Formula & System & Functional & Remark & Highest Γ-point phonon frequency [cm⁻¹] & measured \\
\hline
α-PbO2-type TiO$_2$ & -1.5% biaxial strain in the (001) plane & DFT (r2SCAN) & without LO-TO splitting & 841 & unstrained TiO2 (rutile, P42/mnm): highest zone-centre phonon 826 cm⁻¹ (Raman) \\